DFT results

formula & space group & system & expt. & method & remark & result \\
\hline
spinel CuCr$_{2}$Se$_{4}$ & - & - & ordered moment = 2.64 μB (single crystal, for Cr, polarized neutron diffraction) & r2SCAN & - & N(E) within ~0.4 eV of E$_{F}$ 0.284 states/eV per atom; electron spin polarization in an energy window around E$_{F}$ 52.64 %; largest single-site spin moment (m$_{max}$) 2.977 Bohr magnetons \\
CuPt-ordered InAs$_{0.5}$Sb$_{0.5}$ & - & - & - & PBEsol & - & density 5.637 g/cm^3; nearest-neighbor distance averaged over all atoms 2.686 angstrom; a-axis length 4.459 angstrom; c-axis lattice parameter 21.88 angstrom; average of the 4 shortest interatomic distances from the In site 2.734 angstrom \\
spinel NiCr$_{2}$O$_{4}$ & Fd$\bar{3}$m, #227 & -2.25% [001] uniaxial strain & unstrained NiCr2O4 (spinel, Fd-3m): saturation moment per atom = 0.0471 μB & LDA & - & total magnetic moment per atom 0.6 μB/atom \\
Mn$_{2}$Ni$_{4}$PbGa & R$\bar{3}$m, #166 & - & - & PBEsol & - & E$_{f}$ -0.1 eV/atom \\
ordered Mo$_{0.75}$W$_{0.25}$S$_{2}$ & Pmm2, #25 & +0.8% (010) biaxial strain & - & HSE06@PBE & - & calculated smallest direct gap 1.965 eV \\
Pd$_{6}$Ge$_{2}$Si & P$\bar{6}$2c, #190 & - & - & SevenNet-l3i5 (machine-learned potential) & - & E$_{f}$ -0.6 eV/atom \\
ZnSnO$_{3}$ & R3c, #161 & ε$_{biax}$ = +3% in the (0001) plane, all other strains zero & - & PBE & - & harmonic mean of the directional hole effective masses 3.361 m₀; energy relative to the unstrained structure 24.80 meV per atom; half-trace of the in-plane stress tensor (compression negative) 10.92 GPa \\
TiVO$_{4}$ & Cmmm, #65 & -2% [010] uniaxial strain & - & MACE-MPA-0 (machine-learned potential) & - & mean atomic volume 10 Å³ per atom \\
BiSn & Fm$\bar{3}$m, #225 & -1% [110] uniaxial strain & - & PBE+D3(BJ) & doubtful: the k-mesh, or the interpolation on it, may be too coarse & N(E) within ~0.2 eV of E$_{F}$ 0.564 states/eV per atom; average electron speed at the Fermi level 13.02 10⁵ m/s \\
Hf$_{3}$P$_{4}$ & I$\bar{4}$3d, #220 & - & - & PET-OMat-S (machine-learned potential) & - & E$_{f}$ -1.0 eV/atom \\
In3AlP2Sb2 & R3m & +1% uniaxial strain along [11-20], other dimensions held & - & SevenNet-l3i5+D3(BJ) (machine-learned potential) & - & energy relative to the unstrained structure 0.650 meV per atom; uniaxial tensile stress (negative in compression) 0.745 GPa \\
Al$_{6}$P$_{2}$As$_{3}$Sb & Cm, #8 & - & - & PBEsol & doubtful & harmonic mean of the directional hole effective masses 0.275 m₀ \\
CsRbSnI$_{6}$ & F$\bar{4}$3m, #216 & - & - & PBE & - & calculated electronic band gap 0.2 eV \\
Zr$_{4}$AlC$_{3}$ & P6$_{3}$/mmc, #194 & - & - & MACE-MPA-0 (machine-learned potential) & - & VRH shear modulus G 125.6 GPa; Young's modulus (Voigt–Reuss–Hill average) 308.3 GPa; elastic modulus C$_{11}$ 361.2 GPa; elastic modulus C$_{12}$ 108.2 GPa; elastic modulus C$_{13}$ 103.1 GPa; elastic modulus C$_{33}$ 344.2 GPa \\
Au$_{5}$Ag & P2/m, #10 & ε$_{biax}$ = +2.4% in the (001) plane, all other strains zero & - & PBEsol & doubtful & energy relative to the unstrained structure 22.69 meV per atom \\
TaPt$_{2}$S$_{4}$Se$_{2}$ & P$\bar{3}$m1, #164 & using the TaSn$_{2}$S$_{4}$Se$_{2}$ cell parameters & - & optB88-vdW & - & N(E) within ~0.2 eV of E$_{F}$ 0.305 states/eV per atom \\